Simulation summary

Compound, Symmetry, Method, Result, observed
scandium vanadium oxide ScVO4, "Cmcm, no. 63", r2SCAN+rVV10, volume per atom 12.8 A^3/atom, ScVO4 (I41/amd): volume 11.72 Å³/atom (diffraction)
sodium strontium iridium oxide NaSr5Ir4O18, "P1, no. 1", r2SCAN, E_form -1.73 eV/atom, -